Relaxed structures from a DFT study of Co on Al's site in AlAs (F-43m)

They can include metastable forms and reference structures, such as a clean host or a free molecule. Learned potentials proposed many of the starting structures, and made any amorphous part.

A periodic cell (Al63As64Co, charge -1, atomic moments summing to 2.5 μB), relaxed in r2SCAN:
128
Lattice="-11.3574 0 11.3574 0 11.3574 11.3574 -11.3574 11.3574 0" pbc="T T T"
As -9.939 9.94 4.25
As -4.259 4.261 4.258
As -7.1 7.102 4.258
As -12.778 12.779 4.25
Al -5.679 5.681 5.678
Al -8.525 8.525 5.673
Al -11.358 11.357 5.666
Al -14.192 14.192 5.673
As -7.099 4.261 7.099
As -9.938 7.098 7.097
As -4.258 7.102 7.099
As -12.777 9.939 7.096
As -7.097 9.939 7.097
As -15.618 12.779 7.096
As -9.939 12.777 7.095
As -12.778 15.62 7.096
Al -8.524 5.674 8.524
Al -11.359 8.516 8.516
Al -5.673 8.525 8.524
Al -14.199 11.356 8.516
Al -8.516 11.359 8.516
Al -17.041 14.192 8.523
Al -11.356 14.199 8.515
Al -14.191 17.042 8.523
As -9.937 4.251 9.937
As -12.776 7.096 9.939
As -7.097 7.098 9.938
As -15.618 9.939 9.938
As -9.937 9.938 9.937
As -4.25 9.939 9.939
As -18.464 12.779 9.936
As -12.778 12.779 9.937
As -7.096 12.777 9.939
As -15.618 15.62 9.937
As -9.938 15.619 9.938
As -12.777 18.465 9.938
Al -11.357 5.665 11.358
Al -14.198 8.516 11.355
Al -8.517 8.516 11.359
Al -17.048 11.357 11.356
Al -11.357 11.357 11.357
Al -5.666 11.357 11.358
Al -19.9 14.172 11.381
Al -14.199 14.199 11.359
Al -8.515 14.199 11.356
Al -17.037 17.035 11.364
Al -11.357 17.047 11.357
Al -14.175 19.897 11.381
Co -11.357 22.706 11.358
As -21.328 12.745 12.744
As -12.748 21.324 12.748
As -12.778 4.251 12.777
As -15.618 7.098 12.777
As -9.939 7.096 12.776
As -18.465 9.94 12.775
As -12.778 9.938 12.778
As -7.096 9.939 12.777
As -15.619 12.777 12.776
As -9.937 12.779 12.778
As -4.251 12.778 12.778
As -18.459 15.614 12.773
As -12.777 15.619 12.777
As -7.097 15.619 12.778
As -15.616 18.457 12.774
As -9.938 18.465 12.777
Al -14.191 5.674 14.191
Al -17.042 8.525 14.19
Al -11.355 8.516 14.198
Al -19.899 11.382 14.173
Al -14.199 11.359 14.199
Al -8.516 11.356 14.199
Al -22.691 14.172 14.172
Al -17.042 14.196 14.198
Al -11.359 14.199 14.199
Al -5.673 14.192 14.192
Al -19.875 17.029 14.197
Al -14.198 17.039 14.199
Al -8.524 17.042 14.191
Al -17.033 19.872 14.198
Al -11.382 19.896 14.175
Al -14.175 22.692 14.175
As -12.777 7.098 15.618
As -15.618 9.939 15.618
As -9.938 9.939 15.619
As -18.459 12.773 15.614
As -12.776 12.777 15.619
As -7.097 12.778 15.618
As -21.299 15.614 15.613
As -15.616 15.614 15.617
As -9.937 15.619 15.618
As -18.457 18.454 15.616
As -12.774 18.457 15.615
As -15.615 21.297 15.615
Al -14.19 8.525 17.042
Al -17.036 11.365 17.036
Al -11.356 11.357 17.049
Al -19.874 14.196 17.03
Al -14.198 14.196 17.043
Al -8.523 14.192 17.042
Al -22.708 17.035 17.035
Al -17.036 17.034 17.037
Al -11.365 17.035 17.037
Al -19.874 19.872 17.04
Al -14.198 19.872 17.033
Al -17.036 22.709 17.036
As -12.776 9.939 18.465
As -15.613 12.772 18.459
As -9.937 12.778 18.464
As -18.456 15.614 18.456
As -12.772 15.613 18.46
As -21.298 18.457 18.457
As -15.615 18.454 18.457
As -18.457 21.297 18.457
Al -14.172 11.382 19.9
Al -17.029 14.196 19.875
Al -11.381 14.171 19.901
Al -19.873 17.039 19.874
Al -14.197 17.028 19.876
Al -22.691 19.897 19.897
Al -17.039 19.872 19.875
Al -19.897 22.692 19.897
As -12.744 12.743 21.329
As -15.613 15.613 21.3
As -18.457 18.457 21.298
As -21.324 21.324 21.324
Al -14.172 14.171 22.692
Al -17.035 17.035 22.708
Al -19.897 19.897 22.691

A periodic cell (Al63As64Co, charge +1, atomic moments summing to 1.2 μB), relaxed in r2SCAN:
128
Lattice="-11.3574 0 11.3574 0 11.3574 11.3574 -11.3574 11.3574 0" pbc="T T T"
Al -5.679 5.679 0.009
Al -8.524 8.551 0.032
Al -2.833 0.036 2.833
Al -5.683 2.844 2.839
Al -8.515 5.68 2.843
Al -2.835 5.663 2.835
Al -11.328 8.548 2.838
Al -5.666 8.506 2.847
Al -11.363 14.163 2.826
Al -8.494 11.35 2.865
As -4.257 4.253 4.258
As -7.095 7.095 4.263
As -9.922 9.94 4.282
As -12.769 12.772 4.276
Al -5.679 0.025 5.679
Al -8.519 2.845 5.673
Al -2.839 2.845 5.686
Al -11.35 5.678 5.679
Al -5.678 5.673 5.679
Al -0.011 5.678 5.679
Al -14.191 8.523 5.684
Al -8.511 8.505 5.693
Al -2.844 8.508 5.669
Al -5.678 11.345 5.679
Al -11.348 11.352 5.699
Al -8.515 14.197 5.684
As -7.099 4.252 7.1
As -9.938 7.09 7.108
As -4.261 7.095 7.097
As -12.775 9.934 7.106
As -7.101 9.935 7.104
As -15.609 12.776 7.106
As -9.933 12.784 7.105
As -12.776 15.617 7.104
Al -8.527 0.037 8.523
Al -5.672 2.844 8.518
Al -8.523 5.663 8.522
Al -2.841 5.682 8.516
Al -17.032 8.523 8.525
Al -11.355 8.513 8.525
Al -5.687 8.509 8.513
Al -0.031 8.555 8.526
Al -14.189 11.355 8.526
Al -8.521 11.355 8.522
Al -11.355 14.199 8.524
Al -5.684 14.198 8.515
As -9.95 4.235 9.944
As -12.778 7.092 9.938
As -7.107 7.092 9.938
As -15.61 9.934 9.94
As -9.94 9.937 9.94
As -4.276 9.947 9.924
As -18.441 12.771 9.945
As -12.775 12.781 9.94
As -7.105 12.784 9.933
As -15.611 15.617 9.939
As -9.936 15.626 9.937
As -12.775 18.461 9.939
Al -5.678 5.678 11.345
Al -2.827 8.557 11.325
Al -19.893 14.161 11.35
Co -11.359 0.021 11.357
Al -11.358 5.674 11.357
Al -14.191 8.513 11.359
Al -8.525 8.514 11.356
Al -17.018 11.352 11.366
Al -11.357 11.358 11.358
Al -5.697 11.355 11.35
Al -14.191 14.199 11.36
Al -8.522 14.2 11.357
Al -2.826 14.164 11.353
Al -11.355 17.039 11.36
As -12.716 21.362 12.733
As -12.769 4.236 12.766
As -15.607 7.09 12.777
As -9.939 7.092 12.775
As -18.435 9.941 12.793
As -12.776 9.937 12.775
As -7.106 9.936 12.774
As -21.322 12.662 12.756
As -15.611 12.784 12.782
As -9.94 12.782 12.775
As -4.271 12.774 12.768
As -18.466 15.601 12.778
As -12.779 15.626 12.779
As -7.102 15.617 12.777
As -15.604 18.478 12.771
As -9.936 18.461 12.78
Al -8.522 5.675 14.193
Al -11.359 8.514 14.19
Al -5.685 8.524 14.189
Al -14.193 11.355 14.194
Al -8.526 11.356 14.189
Al -17.032 14.196 14.199
Al -11.358 14.2 14.192
Al -14.192 17.048 14.193
As -12.776 7.092 15.608
As -15.612 9.935 15.613
As -9.941 9.936 15.608
As -18.444 12.784 15.629
As -12.782 12.785 15.61
As -7.106 12.776 15.609
As -21.294 15.603 15.608
As -15.616 15.63 15.614
As -9.938 15.618 15.613
As -18.46 18.458 15.613
As -12.773 18.474 15.607
As -15.609 21.294 15.608
Al -8.525 8.524 17.03
Al -11.365 11.355 17.017
Al -14.201 14.198 17.031
Al -17.038 17.045 17.035
As -12.791 9.947 18.437
As -15.631 12.785 18.442
As -9.948 12.775 18.442
As -18.458 15.63 18.457
As -12.78 15.607 18.459
As -21.3 18.477 18.468
As -15.616 18.458 18.457
As -18.464 21.294 18.463
Al -14.218 11.363 19.853
Al -11.365 14.167 19.885
Al -19.88 17.049 19.881
Al -14.196 17.032 19.877
As -12.747 12.672 21.321
As -15.611 15.605 21.293
As -18.467 18.476 21.301
As -21.344 21.363 21.352

A periodic cell (Al26As27Co, charge +2), relaxed in HSE06:
54
Lattice="-8.5181 0 8.5181 0 8.5181 8.5181 -8.5181 8.5181 0" pbc="T T T"
Al -2.83 2.836 0.063
Al -5.661 5.674 0.055
Al -0.061 2.841 2.833
Al -5.677 2.86 2.844
Al -5.685 8.498 2.833
Al -2.863 0.082 2.862
Al -8.47 5.674 2.856
Al -2.849 5.687 2.85
As -4.258 4.267 4.259
As -7.098 7.114 4.266
As -9.93 9.94 4.285
Al -5.655 0.081 5.655
Al -8.462 2.834 5.691
Al -2.841 2.859 5.674
Al -11.338 5.674 5.697
Al -5.67 5.686 5.666
Al -0.055 5.677 5.662
Al -8.513 8.515 5.699
Al -2.829 8.498 5.691
Al -5.683 11.341 5.686
As -7.101 4.286 7.097
As -9.934 7.103 7.101
As -4.273 7.116 7.095
As -12.749 9.939 7.105
As -7.101 9.943 7.101
As -9.93 12.77 7.104
Al -5.683 2.843 8.45
Al -8.518 5.697 8.519
Al -2.858 5.676 8.457
Al -11.336 8.515 8.523
Al -5.699 8.517 8.514
Al -8.517 11.345 8.52
Co -8.51 16.954 8.526
As -15.737 9.839 9.812
As -9.938 4.286 9.937
As -12.766 7.115 9.939
As -7.101 7.104 9.935
As -9.935 9.943 9.936
As -4.286 9.941 9.932
As -12.781 12.765 9.945
As -7.105 12.773 9.932
As -9.893 15.695 9.886
Al -5.696 5.678 11.341
Al -8.522 8.517 11.338
Al -11.349 11.341 11.355
As -9.94 7.116 12.767
As -12.776 9.944 12.779
As -7.106 9.941 12.752
As -15.61 12.765 12.774
As -9.94 12.763 12.785
As -12.775 15.591 12.778
As -12.769 12.763 15.612
As -15.663 15.696 15.666
As -9.807 9.824 15.752

A periodic cell (Al26As27Co, charge +2), relaxed in HSE06 with forces of up to 0.13 eV/Å left:
54
Lattice="-8.5181 0 8.5181 0 8.5181 8.5181 -8.5181 8.5181 0" pbc="T T T"
Al -5.673 5.674 0.039
Al -0.034 2.834 2.843
Al -5.664 2.858 2.824
Al -2.842 0.051 2.852
Al -8.487 5.661 2.887
Al -5.669 8.529 2.872
As -4.258 4.26 4.261
As -7.098 7.098 4.288
As -9.943 9.944 4.285
Al -0.044 5.672 5.64
Al -5.676 0.055 5.664
Al -8.499 2.831 5.674
Al -2.848 2.855 5.69
Al -11.355 5.676 5.688
Al -5.667 5.686 5.686
Al -8.528 8.525 5.697
Al -5.692 11.369 5.687
As -7.097 4.255 7.097
As -9.947 7.083 7.109
As -4.25 7.112 7.088
As -12.774 9.941 7.104
As -7.102 9.931 7.108
As -9.929 12.78 7.096
Al -5.696 2.827 8.504
Al -8.514 5.682 8.516
Al -2.841 5.683 8.476
Al -11.362 8.524 8.518
Al -5.672 8.531 8.519
Al -8.518 11.367 8.52
Co -8.52 17.026 8.523
As -9.942 4.255 9.931
As -12.788 7.104 9.95
As -7.09 7.087 9.928
As -9.938 9.928 9.931
As -4.255 9.946 9.928
As -12.771 12.777 9.942
As -7.11 12.777 9.946
As -15.63 9.895 9.956
As -9.912 15.6 9.966
Al -11.363 5.682 11.345
Al -5.683 5.68 11.348
Al -8.505 8.528 11.337
Al -11.346 11.364 11.351
As -9.945 7.104 12.749
As -7.093 9.947 12.751
As -12.78 9.967 12.782
As -15.611 12.772 12.763
As -9.95 12.762 12.797
As -12.777 15.603 12.778
Al -11.352 8.548 14.175
As -9.901 9.892 15.612
As -12.787 12.776 15.617
As -15.626 15.602 15.601
Al -11.331 11.344 17.021

A periodic cell (Al26As27Co, charge +1, net moment 1 μB), relaxed in HSE06:
54
Lattice="-8.5181 0 8.5181 0 8.5181 8.5181 -8.5181 8.5181 0" pbc="T T T"
Al -5.668 5.697 0.033
Al -2.855 0.065 2.845
Al -0.017 2.828 2.832
Al -5.684 2.855 2.833
Al -2.836 5.666 2.834
Al -8.489 5.695 2.854
Al -5.659 8.511 2.858
As -4.262 4.262 4.258
As -7.091 7.111 4.278
As -9.932 9.945 4.276
Al -5.675 0.065 5.662
Al -2.838 2.857 5.677
Al -11.352 5.683 5.685
Al -5.686 5.668 5.681
Al -0.04 5.705 5.666
Al -8.514 8.52 5.694
As -7.111 4.245 7.095
As -9.937 7.099 7.101
As -4.282 7.116 7.083
As -12.76 9.946 7.101
As -7.099 9.956 7.096
As -9.937 12.79 7.099
Al -5.689 2.826 8.495
Al -8.521 5.67 8.513
Al -2.849 5.708 8.473
Al -11.344 8.521 8.521
Al -5.696 8.521 8.513
Al -8.518 11.366 8.517
As -9.937 4.247 9.925
As -12.756 7.109 9.946
As -7.109 7.099 9.928
As -15.614 9.879 9.946
As -9.94 9.956 9.935
As -4.277 9.951 9.921
As -12.778 12.785 9.933
As -7.103 12.789 9.934
As -9.938 15.631 9.954
Al -5.693 5.688 11.342
Al -8.522 8.523 11.34
Al -11.357 11.364 11.353
As -9.951 7.115 12.753
As -12.78 9.954 12.775
As -7.114 9.954 12.758
As -15.62 12.787 12.776
As -9.942 12.787 12.769
As -12.781 15.611 12.774
Al -11.367 8.528 14.185
Al -8.536 11.344 14.2
Al -14.201 11.365 14.197
As -9.932 9.883 15.617
As -12.784 12.785 15.615
As -15.604 15.63 15.612
Co -8.523 8.52 17.031
Al -11.35 11.342 17.025

A periodic cell (Al26As27Co, net moment 2 μB), relaxed in HSE06 with forces of up to 0.13 eV/Å left:
54
Lattice="-8.5181 0 8.5181 0 8.5181 8.5181 -8.5181 8.5181 0" pbc="T T T"
Al -5.673 5.67 0.015
Co -8.513 8.51 0.005
Al -2.809 0.033 2.812
Al -5.675 2.831 2.842
Al -2.84 5.679 2.838
Al -8.505 5.669 2.85
As -4.26 4.256 4.258
As -7.086 7.103 4.255
As -9.922 9.947 4.254
Al -5.709 0.032 5.706
Al -2.844 2.832 5.674
Al -11.353 5.689 5.684
Al -5.679 5.68 5.679
Al -0.015 5.67 5.669
Al -8.51 8.514 5.674
As -7.099 4.261 7.098
As -9.935 7.111 7.103
As -4.254 7.104 7.086
As -12.785 9.946 7.112
As -7.091 9.94 7.093
As -9.941 12.761 7.094
Al -11.333 2.838 8.495
Al -5.7 2.842 8.54
Al -8.517 5.679 8.519
Al -2.843 5.672 8.501
Al -11.365 8.515 8.526
Al -5.671 8.515 8.511
Al -8.518 11.346 8.519
As -9.937 4.262 9.937
As -12.783 7.103 9.95
As -7.101 7.11 9.934
As -15.643 9.912 9.917
As -9.945 9.94 9.943
As -4.252 9.946 9.923
As -12.779 12.784 9.944
As -7.095 12.763 9.942
As -9.904 15.582 9.909
Al -8.495 2.845 11.34
Al -14.207 8.551 11.349
Al -5.68 5.691 11.354
Al -8.525 8.515 11.363
Al -11.363 11.361 11.365
As -9.95 7.103 12.78
As -12.775 9.94 12.779
As -7.114 9.947 12.782
As -15.607 12.784 12.774
As -9.945 12.783 12.783
As -12.776 15.632 12.778
Al -11.342 8.551 14.21
Al -14.187 11.361 14.192
Al -8.543 11.358 14.218
As -9.906 9.908 15.644
As -12.771 12.783 15.612
As -15.65 15.582 15.645

A periodic cell (Al26As27Co, charge -1, net moment 3 μB), relaxed in HSE06:
54
Lattice="-8.5181 0 8.5181 0 8.5181 8.5181 -8.5181 8.5181 0" pbc="T T T"
As -7.096 7.102 4.246
As -4.259 4.27 4.259
As -9.941 9.943 4.253
Al -5.684 5.688 5.683
Al -8.516 8.517 5.669
Al -11.354 11.36 5.682
As -7.097 4.255 7.097
As -9.94 7.101 7.096
As -4.247 7.101 7.096
As -12.782 9.943 7.095
As -7.096 9.944 7.098
As -9.938 12.793 7.097
Al -8.518 5.671 8.518
Al -11.366 8.517 8.52
Al -5.668 8.517 8.517
Al -14.214 11.339 8.542
Al -8.518 11.369 8.518
Al -11.347 14.209 8.546
Co -8.515 17.016 8.521
As -9.938 4.255 9.94
As -12.79 7.102 9.94
As -7.096 7.101 9.941
As -15.636 9.925 9.917
As -9.938 9.944 9.94
As -4.254 9.944 9.941
As -12.781 12.774 9.933
As -7.098 12.794 9.939
As -9.929 15.628 9.929
Al -14.213 8.554 11.341
Al -17.011 11.339 11.34
Al -8.548 14.208 11.348
Al -11.343 17.014 11.344
Al -11.352 5.688 11.352
Al -8.519 8.517 11.368
Al -11.364 11.361 11.367
Al -5.682 11.36 11.354
Al -14.191 14.188 11.364
As -9.94 7.101 12.79
As -12.775 9.933 12.779
As -7.095 9.944 12.783
As -15.622 12.774 12.773
As -9.931 12.773 12.783
As -12.776 15.624 12.778
Al -11.337 8.553 14.217
Al -8.543 11.337 14.217
Al -14.188 11.362 14.19
Al -17.007 14.209 14.207
Al -11.362 14.187 14.192
Al -14.21 17.014 14.211
As -9.915 9.922 15.64
As -12.771 12.773 15.623
As -15.625 15.628 15.626
Al -11.337 11.338 17.013
Al -14.206 14.208 17.007

A periodic cell (Al26As27Co, charge -2, net moment 2 μB), relaxed in HSE06:
54
Lattice="-8.5181 0 8.5181 0 8.5181 8.5181 -8.5181 8.5181 0" pbc="T T T"
As -7.099 7.093 4.243
As -9.942 9.939 4.245
As -4.257 4.261 4.259
Al -5.685 5.684 5.686
Al -8.515 8.514 5.663
Al -11.347 11.353 5.689
As -7.092 4.239 7.096
As -9.937 7.093 7.098
As -4.241 7.09 7.103
As -12.791 9.938 7.095
As -7.097 9.942 7.099
As -9.938 12.804 7.098
Co -8.539 0.099 8.499
Al -8.518 5.651 8.52
Al -11.372 8.513 8.521
Al -5.661 8.514 8.517
Al -8.517 11.38 8.519
Al -14.22 11.321 8.572
Al -11.315 14.234 8.582
As -9.94 4.236 9.945
As -12.794 7.094 9.937
As -7.096 7.093 9.939
As -15.631 9.897 9.923
As -9.937 9.943 9.939
As -4.244 9.937 9.946
As -12.774 12.777 9.928
As -7.096 12.803 9.94
As -9.872 15.676 9.88
Al -11.348 5.685 11.35
Al -14.22 8.557 11.336
Al -16.981 11.32 11.335
Al -5.688 11.353 11.349
Al -8.576 14.235 11.319
Al -11.318 16.973 11.322
Al -8.519 8.513 11.374
Al -11.368 11.363 11.375
Al -14.185 14.178 11.369
As -9.933 7.09 12.796
As -12.776 9.921 12.778
As -7.091 9.936 12.792
As -15.626 12.777 12.78
As -9.924 12.78 12.776
As -12.776 15.625 12.778
Al -11.338 8.551 14.215
Al -8.563 11.328 14.214
Al -14.18 11.362 14.185
Al -16.971 14.235 14.239
Al -11.366 14.177 14.188
Al -14.232 16.973 14.236
As -9.943 9.925 15.609
As -12.779 12.78 15.629
As -15.675 15.677 15.683
Al -11.34 11.328 16.99
Al -14.235 14.235 16.978

A periodic cell (Al26As27Co, charge -4), relaxed in HSE06 with forces of up to 0.11 eV/Å left:
54
Lattice="-8.5181 0 8.5181 0 8.5181 8.5181 -8.5181 8.5181 0" pbc="T T T"
As -7.096 7.114 4.232
As -4.254 4.275 4.268
As -9.934 9.95 4.262
Al -11.341 5.673 5.688
Al -5.71 5.688 5.686
Al -8.506 8.516 5.673
Al -11.334 11.364 5.696
As -7.103 4.245 7.094
As -9.936 7.113 7.122
As -4.248 7.1 7.094
As -12.781 9.951 7.109
As -7.094 9.97 7.088
As -9.937 12.815 7.111
Co -8.509 0.065 8.495
Al -8.506 5.664 8.524
Al -11.353 8.522 8.542
Al -5.675 8.52 8.505
Al -8.511 11.384 8.523
Al -14.248 11.318 8.579
Al -11.315 14.232 8.578
As -9.87 15.707 9.843
As -7.087 7.116 9.932
As -15.649 9.87 9.899
As -4.245 9.949 9.942
As -12.774 12.773 9.941
As -7.091 12.814 9.944
As -9.915 4.245 9.961
As -12.772 7.096 9.96
As -9.927 9.962 9.963
Al -14.225 8.576 11.343
Al -16.954 11.308 11.344
Al -8.579 14.257 11.31
Al -11.303 16.988 11.326
Al -11.311 5.682 11.375
Al -8.509 8.52 11.389
Al -11.343 11.361 11.402
Al -5.691 11.362 11.359
Al -14.196 14.193 11.366
As -9.917 7.111 12.823
As -12.769 9.931 12.788
As -7.082 9.948 12.797
As -15.618 12.808 12.773
As -9.915 12.809 12.79
As -12.767 15.631 12.783
Al -11.311 8.574 14.229
Al -8.581 11.311 14.228
Al -14.194 11.368 14.175
Al -14.232 16.987 14.247
Al -16.958 14.243 14.263
As -12.765 12.774 15.631
As -9.908 9.896 15.663
As -15.648 15.684 15.721
Al -11.3 11.331 16.993
Al -14.217 14.218 16.994

A periodic cell (Al26As27Co, charge -4), relaxed in HSE06:
54
Lattice="-8.5181 0 8.5181 0 8.5181 8.5181 -8.5181 8.5181 0" pbc="T T T"
Al -5.676 2.853 2.839
As -7.087 7.106 4.249
As -4.253 4.272 4.268
As -9.935 9.949 4.258
Al -11.354 5.681 5.678
Al -5.683 5.683 5.697
Al -8.503 8.51 5.673
Al -11.342 11.371 5.696
As -7.094 4.25 7.11
As -9.929 7.106 7.101
As -4.237 7.109 7.1
As -12.774 9.947 7.106
As -7.094 9.956 7.108
As -9.931 12.81 7.105
Co -8.53 0.1 8.501
Al -8.51 5.678 8.526
Al -11.358 8.508 8.537
Al -5.662 8.508 8.519
Al -8.51 11.387 8.526
Al -14.207 11.325 8.576
Al -11.325 14.232 8.58
As -9.922 4.25 9.946
As -7.094 7.106 9.949
As -15.622 9.911 9.934
As -4.244 9.946 9.948
As -9.924 9.955 9.945
As -12.77 12.788 9.941
As -7.091 12.808 9.946
As -9.874 15.675 9.886
As -12.781 7.108 9.958
Al -14.205 8.572 11.348
Al -8.569 14.237 11.332
Al -11.314 16.98 11.331
Al -11.335 5.678 11.36
Al -8.516 8.51 11.383
Al -16.975 11.325 11.351
Al -11.359 11.353 11.378
Al -14.184 14.199 11.373
As -9.929 7.103 12.804
As -12.769 9.935 12.785
As -7.082 9.947 12.795
As -15.613 12.786 12.788
As -9.921 12.79 12.781
As -12.77 15.632 12.784
Al -11.335 8.566 14.217
Al -8.555 11.332 14.214
Al -14.174 11.353 14.198
Al -16.965 14.232 14.24
Al -14.22 16.979 14.243
As -9.938 9.938 15.613
As -12.767 12.789 15.63
As -15.657 15.672 15.689
Al -11.335 11.334 17.003
Al -14.209 14.231 16.996

A periodic cell (Al26As27Co, net moment 4 μB), relaxed in HSE06:
54
Lattice="-8.5181 0 8.5181 0 8.5181 8.5181 -8.5181 8.5181 0" pbc="T T T"
Al -2.825 2.821 0.004
Al -2.84 0.008 2.841
Al -5.681 2.85 2.835
Al -8.519 5.685 2.845
Al -8.522 11.341 2.83
As -4.259 4.268 4.258
As -7.093 7.102 4.259
As -9.943 9.945 4.265
Al -5.679 0.008 5.676
Al -2.838 2.85 5.682
Al -11.356 5.675 5.679
Al -5.682 5.679 5.683
Al -8.517 8.519 5.676
Al -5.676 11.356 5.68
As -7.104 4.258 7.099
As -9.938 7.104 7.097
As -4.259 7.106 7.092
As -12.772 9.943 7.093
As -7.099 9.942 7.1
As -9.934 12.791 7.1
Al -5.69 2.824 8.509
Al -14.193 5.685 8.52
Al -8.518 5.681 8.519
Al -2.843 5.686 8.512
Al -11.359 8.518 8.519
Al -5.675 8.519 8.519
Al -8.517 11.362 8.519
Co -8.514 17.011 8.522
As -9.934 4.258 9.935
As -12.778 7.104 9.943
As -7.097 7.104 9.94
As -15.627 9.904 9.927
As -9.936 9.942 9.937
As -4.263 9.945 9.942
As -12.782 12.772 9.937
As -7.102 12.793 9.936
As -9.933 15.636 9.933
Al -11.354 5.678 11.353
Al -14.194 8.53 11.362
Al -8.518 8.519 11.362
Al -11.356 11.356 11.36
Al -14.197 14.195 11.358
As -9.944 7.103 12.776
As -12.774 9.946 12.78
As -7.094 9.948 12.772
As -15.617 12.772 12.773
As -9.935 12.772 12.784
As -12.776 15.619 12.778
Al -8.521 5.686 14.192
Al -11.352 8.533 14.2
Al -8.519 11.338 14.209
As -9.916 9.898 15.638
As -12.769 12.771 15.619
As -15.622 15.636 15.62

A periodic cell (Al26As27Co, charge +1, net moment 3 μB), relaxed in HSE06:
54
Lattice="-8.5181 0 8.5181 0 8.5181 8.5181 -8.5181 8.5181 0" pbc="T T T"
Al -5.669 5.68 0.024
Co -8.512 8.513 0.006
Al -2.834 0.04 2.834
Al -5.68 2.847 2.838
Al -2.842 5.676 2.84
Al -8.495 5.678 2.854
As -4.259 4.254 4.259
As -7.089 7.103 4.264
As -9.93 9.942 4.264
Al -5.686 0.04 5.681
Al -8.518 2.839 5.69
Al -2.839 2.846 5.679
Al -11.348 5.687 5.689
Al -5.678 5.676 5.677
Al -0.027 5.68 5.665
Al -8.511 8.517 5.682
Al -5.677 11.358 5.682
As -7.103 4.26 7.099
As -9.934 7.106 7.103
As -4.264 7.103 7.087
As -12.774 9.941 7.105
As -7.096 9.941 7.098
As -9.935 12.774 7.101
Al -11.342 2.837 8.523
Al -5.69 2.841 8.506
Al -8.518 5.683 8.519
Al -2.849 5.683 8.488
Al -11.356 8.517 8.525
Al -5.679 8.517 8.513
Al -8.517 11.351 8.519
As -9.935 4.259 9.936
As -12.774 7.102 9.946
As -7.102 7.107 9.933
As -15.623 9.895 9.936
As -9.939 9.941 9.938
As -4.262 9.944 9.93
As -12.78 12.776 9.942
As -7.102 12.776 9.935
As -9.923 15.608 9.929
Al -5.687 5.689 11.348
Al -8.525 2.843 11.35
Al -14.184 8.525 11.371
Al -8.524 8.517 11.355
Al -11.355 11.357 11.358
As -9.949 7.103 12.771
As -12.774 9.947 12.781
As -7.107 9.944 12.772
As -15.61 12.777 12.776
As -9.942 12.776 12.781
As -12.776 15.613 12.777
Al -11.359 8.528 14.194
As -9.917 9.888 15.632
As -12.771 12.775 15.614
As -15.631 15.609 15.625

A periodic cell (Al26As27Co, charge +2), relaxed in DD-RSH-CAM:
54
Lattice="-8.5181 0 8.5181 0 8.5181 8.5181 -8.5181 8.5181 0" pbc="T T T"
Al -2.815 2.818 0.023
Al -0.048 2.819 2.834
Al -5.683 2.875 2.842
Al -2.838 5.682 2.85
Al -5.684 8.506 2.845
Al -2.864 0.08 2.875
Al -8.488 5.71 2.86
As -4.262 4.267 4.27
As -7.094 7.107 4.295
As -9.944 9.946 4.305
Al -5.649 0.067 5.642
Al -2.844 2.882 5.701
Al -11.343 5.688 5.693
Al -5.675 5.684 5.693
Al -8.519 8.524 5.704
Al -5.684 11.346 5.689
As -7.116 4.253 7.098
As -9.941 7.1 7.115
As -4.267 7.117 7.097
As -12.766 9.944 7.107
As -7.107 9.944 7.115
As -9.927 12.799 7.111
Al -5.733 2.808 8.498
Al -14.156 5.672 8.536
Al -8.52 5.685 8.522
Al -2.829 5.734 8.501
Al -11.353 8.53 8.528
Al -5.69 8.525 8.523
Al -8.519 11.375 8.527
Co -8.486 16.907 8.466
As -9.938 4.255 9.937
As -12.762 7.094 9.945
As -7.108 7.101 9.934
As -15.717 9.811 9.909
As -4.278 9.945 9.937
As -9.941 9.95 9.938
As -12.786 12.77 9.912
As -7.097 12.794 9.932
As -9.901 15.71 9.971
Al -5.696 5.682 11.336
Al -8.521 8.533 11.349
Al -11.369 11.374 11.348
As -15.601 12.735 12.748
As -9.935 7.103 12.764
As -12.779 9.942 12.763
As -7.105 9.953 12.759
As -9.944 12.782 12.761
As -12.77 15.585 12.762
Al -8.534 5.682 14.17
Al -11.354 8.535 14.198
Al -8.534 11.354 14.208
As -12.743 12.734 15.603
As -15.534 15.577 15.551
As -9.891 9.864 15.659

A periodic cell (Al26As27Co, charge +2, net moment 2 μB), relaxed in DD-RSH-CAM:
54
Lattice="-8.5181 0 8.5181 0 8.5181 8.5181 -8.5181 8.5181 0" pbc="T T T"
Al -5.653 5.676 0.028
Al -0.022 2.836 2.839
Al -5.676 2.857 2.842
Al -2.855 0.05 2.855
Al -8.49 5.679 2.866
Al -5.656 8.516 2.863
As -4.256 4.259 4.261
As -7.093 7.1 4.276
As -9.938 9.938 4.277
Al -5.668 0.051 5.66
Al -2.84 2.857 5.681
Al -11.348 5.688 5.689
Al -5.679 5.68 5.684
Al -0.032 5.685 5.659
Al -8.518 8.528 5.69
Al -5.684 11.361 5.686
As -7.109 4.251 7.095
As -9.934 7.094 7.103
As -4.272 7.107 7.091
As -12.763 9.937 7.099
As -7.103 9.937 7.105
As -9.935 12.778 7.101
Al -5.686 2.837 8.49
Al -8.521 5.682 8.52
Al -2.854 5.691 8.482
Al -11.35 8.525 8.52
Al -5.683 8.532 8.522
Al -8.515 11.374 8.522
As -9.938 4.245 9.931
As -12.762 7.097 9.944
As -7.106 7.098 9.929
As -9.934 9.938 9.932
As -4.267 9.944 9.935
As -12.785 12.769 9.941
As -7.096 12.778 9.941
As -15.571 9.932 9.986
As -9.985 15.562 10.004
Al -5.695 5.691 11.343
Al -11.352 5.678 11.356
Al -8.517 8.53 11.35
Al -11.35 11.364 11.35
As -9.944 7.104 12.763
As -12.774 9.947 12.778
As -7.105 9.944 12.765
As -15.61 12.766 12.772
As -9.944 12.77 12.78
As -12.78 15.597 12.776
Al -11.362 8.537 14.189
Al -8.528 11.354 14.2
As -9.955 9.922 15.593
As -12.77 12.764 15.61
As -15.55 15.557 15.564
Co -8.52 8.516 17.03
Al -11.349 11.35 17.031
